Computed values

HgMgP4Si2 (I-4, no. 82) / AM05 / formation energy: -0.3 eV per atom
Al3Pt2Rh (P4/mmm, no. 123) / r2SCAN / density of states within about 0.4 eV of the Fermi level: 0.371 states/eV per atom
wurtzite SeZn (P6_3mc, no. 186), ε_[1-100] = +3%, uniaxial / Stillinger-Weber (force field) / volume: 23 Å³ per atom; vs expt.: unstrained SeZn (P63mc): volume 22.39 Å³/atom (diffraction)
Hg4MgSe2Te3 (I-4m2, no. 119) / WC / theoretical band gap: 0.0 eV
Ti4Si3GeTe4 (I-42m) / AM05 (remark: doubtful: the average over energy may be far from the value at the Fermi level itself, and can even change the other way) / density of states within about 0.4 eV of the Fermi level: 0.332 states/eV per atom
Ag3Zr2 (P4/nmm, no. 129), (100) biaxial strain, ε = -2% / PBEsol / lowest optical phonon at the zone centre (negative if imaginary): 54.61 cm⁻¹
Cd4S2Se3Zn (R3m, no. 160) / r2SCAN (remark: without LO-TO splitting) / highest zone-center phonon: 295 cm⁻¹
Ag2Cu2Zn (I4/mmm, no. 139) / LAK / theoretical band gap: 0.0 eV
AsAu2Cs3KP (Pm, no. 6), (001) biaxial strain, ε = +1% / PBEsol / volume: 33 Å³ per atom
AgPt5Ta2 (P4/mmm, no. 123) / BEEF-vdW / density of states within about 0.2 eV of the Fermi level: 0.428 states/eV per atom
CGeSi2 (P-4m2, no. 115), ε_[100] = -0.5%, uniaxial / r2SCAN / volume: 15 Å³ per atom
SSeZn2 (I-42d, no. 122) / optB88-vdW / theoretical smallest direct gap: 1.584 eV
AgCaRh (Imma, no. 74) / PBEsol (remark: without LO-TO splitting) / highest zone-center phonon: 250 cm⁻¹
BaPb3S4 (Cmmm, no. 65), ε_[010] = +1.6%, uniaxial / r2SCAN / volume: 29 Å³ per atom
Ca2CoO3 (P-3m1), on the lattice of Ca2MnO3 / PET-OMat-S (machine-learned potential) / lowest optical phonon at the zone centre (negative if imaginary): 114.1 cm⁻¹
Ca2HSb (P4/nmm, no. 129) / PET-MAD-S 1.6 (machine-learned potential) / bulk modulus: 42 GPa
HgI6PdTl2 (C2/m, no. 12) / HSE06 / theoretical smallest direct gap: 2.164 eV
BeCu2S4Si (I-42m, no. 121), (100) biaxial strain, ε = +1% / EV93 / mean electronic relative permittivity: 6.692 / long-wavelength refractive index (mean over directions): 2.587
WRuAl2 (Amm2) / HSE06 / theoretical band gap: 0.0 eV
AgRhS2 (R3m, no. 160) / SCAN (remark: doubtful) / hole mass (harmonic mean over directions): 1.919 m_e
BeSTe2Zn2 (P6_3mc, no. 186), (11-20) biaxial strain, ε = -1.5% / HSE12s / theoretical smallest direct gap: 1.505 eV
P4SnTl2Zn (I-42m, no. 121) / r²SCAN+rVV10 (remark: doubtful: the gap is so narrow that the bands may be inverted) / electron effective mass: 0.02 electron masses
wurtzite GaN, (11-20) biaxial strain, ε = +3% / GLLB-SC / theoretical smallest direct gap: 2.503 eV; vs expt.: unstrained GaN (2H, P63mc): band gap 3.44 eV (direct)
AsInTeZn (R3m, no. 160) / r2SCAN / theoretical band gap: 0.6 eV
SSbSc (P4/nmm, no. 129) / vdW-DF-cx / volume: 22 Å³ per atom
BiO3Sr (R3, no. 146) / N12 / formation energy: -1.8 eV per atom
La6N2O2Se3S (Cm) / DD-RSH-CAM / theoretical band gap: 3.2 eV
CoGaIrSc (F-43m, no. 216) / MACE-MPA-0 (machine-learned potential) / lowest optical phonon at the zone centre (negative if imaginary): 159.5 cm⁻¹
I6Pb2Zn (P-31m, no. 162) / rev-vdW-DF2 / bulk modulus: 13 GPa
sudovikovite (PtSe2) / LAK / density of states within about 0.2 eV of the Fermi level: 0.083 states/eV per atom
PbSn2Se3 (P-3m1) / PET-OMAD-S (machine-learned potential) / shear modulus (Hill average): 22.38 GPa / Young's modulus (Hill average): 58.12 GPa / elastic constant C11: 77.77 GPa / elastic constant C12: 25.19 GPa / elastic constant C13: 41.25 GPa / elastic constant C33: 61.76 GPa
Al4AuMg (C2/m, no. 12) / MS2 / density of states within about 0.2 eV of the Fermi level: 0.349 states/eV per atom